Relaxed structures from a DFT study of Rh on Ce's site in CeO2 (Fm-3m)

They can include metastable forms and reference structures, such as a clean host or a free molecule. Learned potentials proposed many of the starting structures, and made any amorphous part.

A periodic cell (Ce19O40Rh, charge +3, net moment 2 μB), relaxed in DD-RSH-CAM:
60
Lattice="-2.7188 5.4377 8.1565 8.1565 5.4377 2.7188 -8.1565 5.4377 -2.7188" pbc="T T T"
O -6.733 6.939 -1.498
O -4.124 4.013 -1.36
Ce -2.72 2.745 -0.123
Ce -2.78 8.129 -0.055
Ce -5.385 5.428 0.02
Rh -0.114 10.356 0.227
O -1.239 9.168 1.215
O -1.343 3.789 1.344
O 1.4 4.225 1.326
O -6.807 6.737 1.258
O -4.093 6.867 1.284
O 1.359 6.944 1.333
O -4.044 9.592 1.323
O -4.079 4.177 1.386
O -1.329 6.552 1.489
O 1.246 9.705 1.458
Ce -0.009 2.752 2.726
Ce -2.724 5.398 2.729
Ce 2.776 5.461 2.668
Ce -5.431 8.138 2.663
Ce -2.758 10.89 2.695
Ce 0.04 8.091 2.81
O 7.057 6.221 3.887
O -4.04 6.757 3.938
O 1.362 4.015 4.048
O 1.447 6.7 4.047
O -4.113 9.49 4.033
O -1.376 9.61 3.968
O -1.41 12.344 3.964
O -1.314 4.142 4.109
O 4.223 6.891 4.057
O 1.373 9.418 4.092
O -6.852 9.601 4.053
O -4.136 12.183 4.063
O -1.277 6.887 4.375
Ce 0.13 5.397 5.346
Ce 2.753 8.189 5.433
Ce -2.826 8.292 5.352
Ce -5.483 10.93 5.414
Ce 0.007 10.872 5.382
Ce -2.729 13.605 5.432
O -4.243 7.153 6.532
O 1.235 6.904 6.728
O -1.338 9.368 6.722
O -1.341 12.152 6.737
O 1.373 12.342 6.742
O 1.386 9.642 6.758
O -4.095 9.771 6.777
O -6.777 12.184 6.752
O -4.066 12.454 6.804
O 4.097 9.455 6.859
O -1.583 14.906 7.032
O -1.619 6.532 8.055
Ce 0.11 8.318 8.114
Ce 2.766 10.997 8.123
Ce -0.011 13.582 8.129
Ce -2.699 10.901 8.16
O 1.409 9.472 9.466
O 1.309 12.182 9.474
O 4.084 9.864 9.646

A periodic cell (Ce19O40Rh, charge +2, net moment 3 μB), relaxed in DD-RSH-CAM with forces of up to 0.12 eV/Å left:
60
Lattice="-2.7188 5.4377 8.1565 8.1565 5.4377 2.7188 -8.1565 5.4377 -2.7188" pbc="T T T"
O -4.282 3.971 -1.278
O -4.171 6.695 -1.32
Ce -2.765 2.741 0.015
Ce -0.007 5.422 0.008
Rh 0.044 0.499 0.052
Ce -5.392 5.427 0.1
Ce -2.779 8.079 0.098
O 0.932 10.115 0.932
O 1.147 1.727 1.14
O -1.367 3.862 1.336
O -6.804 6.694 1.289
O 1.35 7.116 1.337
O -4.207 9.597 1.331
O 1.43 4.335 1.378
O -1.374 6.542 1.392
O -4.103 6.842 1.4
O -4.099 4.168 1.456
O -1.637 9.14 1.581
Ce -0.036 2.743 2.745
Ce 2.723 5.497 2.726
Ce -5.455 8.187 2.725
Ce -2.75 10.778 2.707
Ce -2.73 5.397 2.795
Ce -0.114 8.076 2.753
O -9.283 9.14 3.828
O 1.364 9.411 3.894
O -1.39 4.15 4.005
O 1.296 3.962 4.114
O 6.817 6.455 4.081
O 1.387 6.68 4.087
O -1.363 6.864 4.116
O 4.101 6.9 4.073
O -4.044 9.393 4.058
O -6.707 9.602 4.115
O -1.353 9.585 4.149
O -4.127 12.111 4.068
O -1.378 12.299 4.055
O -4.089 6.697 4.162
Ce 0.001 5.35 5.45
Ce 2.712 8.098 5.431
Ce -2.712 8.173 5.449
Ce -0.011 10.843 5.37
Ce -5.46 10.924 5.437
Ce -2.643 13.493 5.404
O 1.366 9.608 6.702
O -1.365 6.465 6.826
O 1.333 6.907 6.807
O -1.365 9.306 6.824
O -4.161 9.745 6.784
O -1.376 11.979 6.772
O 1.356 12.289 6.769
O -4.103 12.506 6.821
O 4.052 9.406 6.982
O -3.841 7.129 7.066
Ce 0.053 8.194 8.132
Ce 2.66 10.868 8.072
Ce 0.023 13.539 8.055
O 1.555 9.41 9.44
O 1.434 12.136 9.48
O 4.482 10.086 9.919

A periodic cell (Ce19O40Rh, charge +1), relaxed in DD-RSH-CAM with forces of up to 0.11 eV/Å left:
60
Lattice="-2.7188 5.4377 8.1565 8.1565 5.4377 2.7188 -8.1565 5.4377 -2.7188" pbc="T T T"
O -6.91 6.7 -1.465
O -4.142 4.071 -1.353
O -4.141 6.805 -1.354
Ce -2.714 2.693 0.011
Ce -5.454 5.438 -0.028
Ce -0.014 5.438 0
Ce -2.713 8.183 0.011
O 1.369 4.055 1.347
O -6.804 6.797 1.304
O 1.369 6.821 1.348
O -1.266 9.616 1.259
O 1.248 9.613 1.252
O -4.08 4.076 1.391
O -1.362 4.054 1.383
O -4.081 6.8 1.392
O -1.361 6.821 1.382
O -4.035 9.516 1.365
Ce -0.002 2.693 2.701
Ce -2.744 5.438 2.731
Ce 2.717 5.438 2.732
Rh 8.143 5.439 2.719
Ce -5.451 8.157 2.719
Ce -0.002 8.183 2.699
Ce -2.706 10.876 2.716
O 6.891 6.698 3.978
O -1.378 9.509 4.027
O 1.352 9.516 4.023
O -1.379 12.243 4.028
O -1.366 4.071 4.128
O 1.379 4.075 4.067
O -4.097 6.798 4.134
O -1.367 6.805 4.129
O 1.379 6.801 4.066
O 4.121 6.798 4.084
O -6.865 9.516 4.072
O -4.124 9.514 4.09
O -4.124 12.238 4.089
O -9.634 9.613 4.177
Ce -0.04 5.438 5.44
Ce 2.706 8.157 5.438
Ce -5.463 10.876 5.425
Ce -0.001 10.876 5.426
Ce -2.743 8.13 5.456
Ce -2.742 13.621 5.456
O 1.29 6.798 6.791
O -4.115 9.493 6.808
O -1.384 9.493 6.774
O 1.335 9.515 6.765
O 1.335 12.237 6.765
O -4.115 12.259 6.809
O -1.384 12.258 6.774
O -3.992 6.7 6.905
O -1.478 6.7 6.896
O 4.059 9.516 6.854
Ce -0.032 8.13 8.146
Ce -0.031 13.621 8.145
Ce 2.709 10.876 8.184
O 1.396 9.509 9.511
O 1.397 12.242 9.51
O 4.166 9.616 9.623

A periodic cell (Ce19O40Rh, net moment 1 μB), relaxed in DD-RSH-CAM with forces of up to 0.12 eV/Å left:
60
Lattice="-2.7188 5.4377 8.1565 8.1565 5.4377 2.7188 -8.1565 5.4377 -2.7188" pbc="T T T"
O -6.881 6.736 -1.596
O -4.207 4.057 -1.343
O -4.14 6.782 -1.344
Ce -2.674 2.651 0.011
Ce -5.476 5.428 -0.044
Ce -2.728 8.14 0.049
O 1.082 9.623 1.243
O -1.338 6.614 1.315
O -6.788 6.779 1.274
O 1.406 6.849 1.349
O -4.181 9.536 1.323
O -1.335 3.897 1.369
O -4.049 4.077 1.395
O 1.405 4.078 1.379
O -4.077 6.799 1.392
O -1.626 9.205 1.628
Ce 0.012 2.669 2.687
Ce -2.722 5.424 2.726
Ce 2.727 5.419 2.723
Ce -5.452 8.162 2.713
Ce -0.038 8.152 2.708
Ce -2.71 10.829 2.725
O 6.893 6.478 3.968
O -1.373 6.795 3.991
O 1.388 9.494 4
O -1.346 12.255 4.026
O 1.327 4.045 4.057
O -1.376 4.078 4.11
O -4.09 6.803 4.133
O 1.399 6.77 4.095
O 4.141 6.815 4.089
O -6.828 9.517 4.067
O -4.093 9.529 4.052
O -4.053 12.25 4.1
O -1.323 9.54 4.178
O -9.573 9.777 4.154
Ce -0.001 5.477 5.427
Ce -2.672 8.161 5.445
Ce 2.745 8.152 5.438
Ce -5.437 10.904 5.425
Ce 0.013 10.89 5.429
Ce -2.713 13.644 5.467
O -1.136 7.046 6.575
O 1.362 9.53 6.741
O 1.45 6.798 6.82
O -4.125 9.498 6.795
O -1.373 9.659 6.841
O -4.108 12.269 6.776
O 1.344 12.255 6.777
O -1.369 12.376 6.772
O -3.834 6.73 6.884
O 4.074 9.519 6.901
Rh -2.702 5.453 8.14
Ce 0.015 8.17 8.103
Ce -0.039 13.663 8.132
Ce -2.714 10.873 8.152
Ce 2.764 10.891 8.199
O 1.445 9.512 9.484
O 1.479 12.236 9.506
O 4.198 9.617 9.791

A periodic cell (Ce19O40Rh, charge -1), relaxed in DD-RSH-CAM:
60
Lattice="-2.7188 5.4377 8.1565 8.1565 5.4377 2.7188 -8.1565 5.4377 -2.7188" pbc="T T T"
Rh -8.155 5.438 -2.717
O -6.862 6.749 -1.596
O -4.199 4.072 -1.359
O -4.125 6.787 -1.336
Ce -5.479 5.422 -0.061
Ce -2.661 2.627 0.021
Ce 0.001 5.439 0.001
Ce -2.73 8.153 0.04
O -1.346 6.611 1.301
O -6.78 6.782 1.264
O -4.203 9.534 1.326
O 1.112 9.572 1.289
O -1.338 3.904 1.369
O -4.047 4.062 1.39
O 1.386 4.065 1.384
O -4.087 6.795 1.402
O 1.409 6.825 1.352
O -1.677 9.162 1.677
Ce 0.006 2.654 2.684
Ce -2.736 5.422 2.721
Ce 2.707 5.411 2.73
Ce -5.458 8.165 2.722
Ce -0.034 8.161 2.708
Ce -2.705 10.835 2.735
O 6.84 6.517 4.023
O -1.403 6.777 3.958
O 1.391 9.509 4.025
O 1.316 4.049 4.069
O -1.389 4.071 4.1
O -4.107 6.806 4.132
O 1.379 6.785 4.096
O 4.112 6.797 4.088
O -6.829 9.517 4.07
O -4.096 9.53 4.062
O -9.559 9.8 4.135
O -1.329 12.243 4.058
O -4.034 12.267 4.089
O -1.314 9.537 4.2
Ce -0.012 5.48 5.423
Ce 2.741 8.149 5.435
Ce -5.425 10.904 5.428
Ce 0.019 10.892 5.437
Ce -2.683 8.153 5.45
Ce -2.723 13.661 5.474
O -1.04 7.153 6.482
O 1.486 6.78 6.831
O -4.126 9.489 6.805
O 1.37 9.519 6.755
O -4.102 12.25 6.774
O 1.332 12.252 6.769
O -1.379 12.411 6.788
O -3.829 6.74 6.869
O 4.063 9.533 6.894
O -1.372 9.703 6.858
Ce 0.014 8.162 8.118
Ce -0.056 13.688 8.137
Ce 2.762 10.892 8.218
O 1.409 9.528 9.494
O 1.482 12.242 9.516
O 4.148 9.566 9.757

A periodic cell (Ce19O40Rh, charge -2, net moment 1 μB), relaxed in DD-RSH-CAM:
60
Lattice="-2.7188 5.4377 8.1565 8.1565 5.4377 2.7188 -8.1565 5.4377 -2.7188" pbc="T T T"
O -6.649 6.945 -1.203
Ce -2.751 2.757 -0.021
Ce -5.482 5.437 -0.028
Ce -0.011 5.437 -0.003
Ce -2.753 8.117 0.001
O -4.086 4.072 1.345
O -1.379 4.059 1.335
O -4.091 6.807 1.343
O -1.388 6.77 1.329
O 1.324 4.115 1.358
O 4.03 4.076 1.37
O -6.811 6.785 1.42
O 1.327 6.769 1.355
O 4.046 6.807 1.363
O -1.384 9.44 1.436
O -4.107 9.51 1.374
O 1.525 9.374 1.515
Ce 0.052 2.715 2.702
Ce -2.714 5.434 2.708
Ce 2.715 5.441 2.711
Rh 6.99 5.434 2.723
Ce -5.442 8.155 2.73
Ce 0.04 8.168 2.7
Ce -2.748 10.861 2.751
O -9.365 9.377 3.921
O -1.376 4.097 4.023
O -1.385 6.784 4.025
O 1.356 4.061 4.067
O -4.097 6.786 4.051
O 1.351 6.802 4.076
O 4.033 6.802 4.088
O 6.728 6.81 4.104
O -6.735 9.53 4.083
O -4.048 9.515 4.071
O -1.35 9.526 4.108
O 1.344 9.52 4.137
O -4.038 12.223 4.07
O -1.345 12.243 4.088
Ce 2.719 8.152 5.445
Ce -5.406 10.881 5.439
Ce -2.65 13.613 5.444
Ce -0.022 5.442 5.466
Ce -2.658 8.13 5.458
Ce -0.008 10.872 5.455
O -1.181 6.937 6.639
O -4.102 6.865 6.727
O 1.439 6.797 6.81
O -6.74 9.533 6.783
O -4.062 9.534 6.792
O -1.367 9.542 6.823
O 1.361 9.532 6.817
O 4.073 9.509 6.792
O -6.746 12.219 6.788
O -1.367 12.207 6.811
O 1.355 12.236 6.819
O -4.057 12.259 6.784
Ce 2.682 10.889 8.125
Ce -0.032 8.124 8.163
Ce -0.04 13.641 8.16
O 4.004 9.505 9.491

A periodic cell (Ce19O40Rh, charge -3), relaxed in DD-RSH-CAM:
60
Lattice="-2.7188 5.4377 8.1565 8.1565 5.4377 2.7188 -8.1565 5.4377 -2.7188" pbc="T T T"
O -6.625 6.945 -1.195
Ce -2.73 2.709 -0.01
Ce -5.459 5.438 -0.031
Ce -0.009 5.438 -0.001
Ce -2.73 8.167 -0.01
O -4.082 4.071 1.342
O -1.376 4.09 1.328
O -4.083 6.806 1.343
O -1.375 6.788 1.327
O 1.32 4.109 1.362
O 4.011 4.067 1.367
O -6.801 6.787 1.425
O 1.32 6.766 1.362
O 4.011 6.809 1.367
O -1.42 9.443 1.444
O -4.137 9.508 1.377
O 1.532 9.368 1.524
Ce 0.038 2.703 2.699
Ce -2.716 5.438 2.695
Ce 2.716 5.438 2.716
Rh 6.796 5.438 2.719
Ce -5.435 8.154 2.732
Ce 0.038 8.173 2.699
Ce -2.725 10.876 2.709
O -9.341 9.373 3.911
O -1.382 4.093 4.016
O -4.083 6.794 4.048
O -1.381 6.784 4.016
O 1.344 4.068 4.073
O 1.344 6.808 4.073
O 4.019 6.805 4.096
O -6.721 9.526 4.085
O -4.035 9.515 4.069
O -1.333 9.517 4.113
O 1.355 9.526 4.145
O -4.034 12.237 4.069
O -1.332 12.235 4.113
O 6.736 6.873 4.161
Ce -5.392 10.876 5.438
Ce -0.023 5.438 5.458
Ce -2.66 8.133 5.451
Ce 2.721 8.16 5.451
Ce 0.003 10.876 5.464
Ce -2.66 13.618 5.45
O -1.184 6.941 6.629
O -4.145 6.87 6.713
O 1.435 6.787 6.804
O -6.729 9.533 6.777
O -4.044 9.522 6.784
O -1.358 9.543 6.823
O 1.364 9.515 6.823
O 4.073 9.52 6.767
O -6.729 12.219 6.777
O -4.045 12.229 6.785
O -1.358 12.209 6.822
O 1.364 12.235 6.823
Ce -0.03 8.115 8.164
Ce 2.699 10.876 8.174
Ce -0.03 13.636 8.163
O 4.012 9.443 9.433

A periodic cell (Ce19O40Rh, charge -1, net moment 2 μB), relaxed in DD-RSH-CAM:
60
Lattice="-2.7188 5.4377 8.1565 8.1565 5.4377 2.7188 -8.1565 5.4377 -2.7188" pbc="T T T"
O -6.648 6.96 -1.196
Ce -2.781 2.794 -0.024
Ce -5.496 5.438 -0.025
Ce -2.783 8.081 0.012
O -1.379 4.036 1.337
O -1.394 6.77 1.338
O 1.326 6.773 1.347
O -4.088 4.077 1.356
O 1.335 4.128 1.357
O 4.055 4.069 1.368
O -6.815 6.786 1.421
O -4.092 6.811 1.353
O 4.052 6.806 1.364
O -4.099 9.514 1.38
O -1.369 9.479 1.39
O 1.516 9.376 1.514
Ce 0.075 2.732 2.714
Ce -2.713 5.431 2.724
Ce 2.727 5.445 2.708
Rh 7.03 5.435 2.721
Ce -5.447 8.16 2.73
Ce 0.057 8.161 2.703
Ce -2.779 10.847 2.791
O -9.361 9.367 3.916
O -1.374 4.099 4.023
O 6.769 6.744 4.043
O -1.384 6.787 4.03
O 1.361 4.055 4.059
O -4.107 6.783 4.07
O 1.365 6.804 4.065
O 4.063 6.807 4.094
O -6.736 9.535 4.084
O -4.053 9.512 4.075
O -1.362 9.519 4.095
O 1.339 9.514 4.132
O -4.044 12.21 4.073
O -1.359 12.249 4.064
Ce 2.718 8.148 5.443
Ce -5.418 10.885 5.437
Ce -0.01 10.869 5.441
Ce -2.633 13.604 5.43
Ce -0.023 5.444 5.465
Ce -2.646 8.124 5.458
O -1.184 6.933 6.644
O -4.089 6.827 6.77
O 1.435 6.805 6.809
O -6.748 9.532 6.792
O -4.076 9.531 6.793
O -1.375 9.536 6.811
O 1.353 9.539 6.802
O 4.061 9.503 6.821
O -6.75 12.211 6.797
O -1.374 12.197 6.789
O 1.349 12.239 6.81
O -4.07 12.285 6.791
Ce -2.73 10.875 8.148
Ce 2.64 10.896 8.086
Ce -0.033 8.122 8.161
Ce -0.047 13.644 8.157
O 4.046 9.569 9.551

A periodic cell (Ce19O40Rh, charge +5), relaxed in DD-RSH-CAM:
60
Lattice="-2.7188 5.4377 8.1565 8.1565 5.4377 2.7188 -8.1565 5.4377 -2.7188" pbc="T T T"
O -4.117 4.034 -1.314
O -6.817 6.8 -1.271
Ce -2.809 8.012 -0.052
Ce -2.727 2.737 -0.029
Ce -5.39 5.383 0.077
O 0.084 9.534 1.012
O 1.344 4.094 1.31
O -4.112 6.736 1.322
O 1.415 6.735 1.344
O -6.818 6.79 1.319
O 1.438 9.448 1.33
O -3.893 9.472 1.339
O -1.364 3.96 1.354
O -4.063 4.07 1.401
O -1.373 6.812 1.449
Ce -2.721 5.411 2.739
Ce 2.772 5.423 2.674
Ce -5.437 8.107 2.677
Ce -2.852 10.95 2.747
Ce 0.017 2.811 2.771
Ce 0.055 8.004 2.841
O 6.73 6.272 3.671
O -1.424 9.522 3.824
O 1.419 4.064 4.043
O -4.077 6.824 3.962
O -9.905 10.006 3.996
O -1.429 12.284 3.978
O -1.299 4.077 4.086
O 1.401 6.748 4.067
O 4.09 6.825 4.067
O -6.913 9.457 4.077
O -4.163 9.546 4.061
O 1.343 9.485 4.083
O -4.162 12.245 4.088
O -1.304 6.827 4.303
Ce -2.798 8.296 5.269
Ce -0.008 10.888 5.347
Ce 0.092 5.371 5.389
Ce 2.707 8.153 5.442
Ce -2.756 13.579 5.431
Ce -5.516 10.863 5.456
O -3.826 6.72 6.575
O -1.359 9.479 6.666
O 1.361 12.194 6.747
O -1.351 12.333 6.745
O 1.177 6.801 6.779
O -4.132 9.507 6.77
O 1.385 9.528 6.771
O -6.795 12.221 6.796
O -4.083 12.222 6.798
O 4.113 9.514 6.867
Ce -2.713 10.853 8.14
Ce 2.722 10.879 8.068
O -1.681 6.716 8.249
Ce 0.082 8.303 8.153
Ce 0.083 13.459 8.15
O 1.313 9.502 9.476
O 1.453 12.228 9.462
O 3.898 9.565 9.705
Rh 5.086 10.86 10.504

A periodic cell (Ce19O40Rh, charge +7, net moment 4 μB), relaxed in DD-RSH-CAM:
60
Lattice="-2.7188 5.4377 8.1565 8.1565 5.4377 2.7188 -8.1565 5.4377 -2.7188" pbc="T T T"
O -6.853 6.801 -1.448
O -4.169 4.029 -1.29
O -4.114 6.794 -1.318
Ce -2.818 8.014 -0.053
Ce -2.751 2.764 -0.039
Ce 0.008 5.422 0.003
Ce -5.31 5.387 0.181
O 0.035 9.537 1.002
O 1.365 4.092 1.34
O -6.8 6.795 1.265
O -3.905 9.471 1.346
O 1.269 9.461 1.313
O -1.349 3.937 1.379
O -4.047 4.088 1.404
O -4.084 6.732 1.352
O 1.441 6.768 1.365
O -1.346 6.813 1.47
Ce 2.791 5.433 2.673
Ce -5.414 8.124 2.684
Ce -2.694 5.418 2.772
Ce -2.884 10.936 2.777
Ce 0.008 2.886 2.855
Ce 0.033 7.937 2.924
O 6.682 6.134 3.574
O -1.414 9.515 3.841
O -4.064 6.831 3.967
O -9.939 10.05 3.984
O -1.428 12.276 3.962
O -1.274 4.083 4.116
O 1.431 4.082 4.08
O 1.408 6.734 4.107
O 4.105 6.836 4.077
O -6.902 9.463 4.099
O 1.365 9.479 4.058
O -4.161 9.557 4.068
O -4.17 12.239 4.106
O -1.296 6.818 4.325
Ce -2.801 8.312 5.281
Ce -0.022 10.888 5.312
Ce 0.134 5.382 5.428
Ce 2.724 8.155 5.445
Ce -2.779 13.537 5.415
Ce -5.53 10.869 5.487
O -3.857 6.734 6.553
O -1.355 9.477 6.683
O 1.397 9.549 6.747
O 1.369 12.199 6.724
O -1.349 12.329 6.743
O 1.184 6.816 6.813
O -4.155 9.506 6.785
O 4.129 9.508 6.835
O -4.101 12.212 6.813
Ce 2.752 10.881 8.035
Ce 0.141 8.387 8.124
Ce 0.149 13.391 8.118
O -1.693 6.695 8.19
O 1.472 12.228 9.443
O 1.337 9.527 9.463
O 3.903 9.511 9.617
Rh 5.02 10.837 10.415

A periodic cell (Ce19O40Rh, charge +6, net moment 1 μB), relaxed in DD-RSH-CAM:
60
Lattice="-2.7188 5.4377 8.1565 8.1565 5.4377 2.7188 -8.1565 5.4377 -2.7188" pbc="T T T"
O -6.803 6.775 -1.471
O -4.181 4.034 -1.303
O -4.094 6.794 -1.321
Ce -2.817 8.017 -0.053
Ce -2.703 2.705 -0.042
Ce -5.292 5.359 0.177
O 0.017 9.536 0.998
O -6.797 6.779 1.249
O 1.361 4.077 1.331
O -4.082 6.724 1.343
O -3.909 9.472 1.338
O 1.248 9.465 1.329
O -1.34 3.965 1.355
O -4.041 4.076 1.42
O 1.429 6.768 1.37
O -1.353 6.821 1.471
Ce 2.77 5.434 2.678
Ce -5.42 8.132 2.674
Ce -2.855 10.965 2.747
Ce -0.003 2.851 2.816
Ce -2.697 5.41 2.762
Ce 0.029 7.928 2.934
O 6.687 6.312 3.661
O -1.402 9.52 3.824
O -4.075 6.834 3.954
O -9.846 9.925 3.97
O -1.412 12.281 3.99
O -1.284 4.073 4.06
O 1.407 4.059 4.073
O 1.384 6.721 4.109
O 4.068 6.827 4.068
O -6.874 9.455 4.095
O 1.374 9.463 4.058
O -4.155 9.56 4.059
O -4.17 12.247 4.094
O -1.319 6.81 4.332
Ce -2.822 8.305 5.28
Ce -0.018 10.889 5.308
Ce 0.064 5.341 5.453
Ce 2.721 8.134 5.451
Ce -5.516 10.872 5.472
Ce -2.742 13.6 5.46
O -3.882 6.77 6.562
O -1.35 9.468 6.673
O 1.402 9.55 6.748
O 1.362 12.211 6.718
O 1.166 6.809 6.819
O -4.15 9.524 6.776
O -4.085 12.233 6.819
O -1.336 12.3 6.757
O 4.134 9.521 6.864
Ce 2.756 10.901 8.047
Ce 0.143 8.385 8.117
Ce 0.131 13.421 8.108
O -1.709 6.695 8.179
Ce -2.711 10.86 8.15
O 1.458 12.228 9.439
O 1.331 9.528 9.463
O 3.892 9.542 9.66
Rh 5.018 10.842 10.467

A periodic cell (Ce19O40Rh, charge -1, net moment 2 μB), relaxed in HSE06 with forces of up to 0.13 eV/Å left:
60
Lattice="-2.7188 5.4377 8.1565 8.1565 5.4377 2.7188 -8.1565 5.4377 -2.7188" pbc="T T T"
O -6.667 6.949 -1.211
Ce -2.78 2.795 -0.027
Ce -5.5 5.438 -0.028
Ce -2.782 8.079 0.014
O -1.379 4.033 1.337
O -1.395 6.766 1.339
O 1.328 6.775 1.347
O -4.093 4.082 1.356
O 1.338 4.127 1.36
O 4.058 4.067 1.367
O -6.815 6.788 1.42
O -4.099 6.804 1.356
O 4.048 6.812 1.36
O -4.099 9.51 1.38
O -1.363 9.471 1.386
O 1.496 9.392 1.498
Ce 0.076 2.73 2.713
Ce -2.715 5.428 2.724
Ce 2.727 5.445 2.711
Rh 7.018 5.434 2.717
Ce -5.449 8.159 2.734
Ce 0.057 8.16 2.704
Ce -2.771 10.845 2.778
O -9.38 9.378 3.927
O -1.364 4.094 4.019
O 6.783 6.745 4.036
O -1.378 6.788 4.027
O 1.361 4.063 4.069
O -4.105 6.782 4.071
O 1.365 6.798 4.073
O 4.067 6.809 4.091
O -6.74 9.538 4.085
O -4.049 9.507 4.077
O -1.36 9.519 4.091
O 1.34 9.513 4.132
O -4.036 12.212 4.074
O -1.354 12.244 4.056
Ce 2.72 8.151 5.447
Ce -5.418 10.887 5.437
Ce -0.006 10.87 5.44
Ce -2.631 13.6 5.425
Ce -0.025 5.444 5.471
Ce -2.645 8.127 5.455
O -1.199 6.919 6.659
O -4.083 6.834 6.769
O 1.434 6.807 6.809
O -6.754 9.534 6.79
O -4.076 9.535 6.791
O -1.373 9.535 6.811
O 1.354 9.538 6.811
O 4.067 9.504 6.824
O -6.755 12.212 6.799
O -1.374 12.198 6.786
O 1.346 12.245 6.817
O -4.069 12.287 6.79
Ce -2.73 10.875 8.149
Ce 2.651 10.899 8.095
Ce -0.032 8.122 8.161
Ce -0.049 13.648 8.156
O 4.059 9.566 9.551
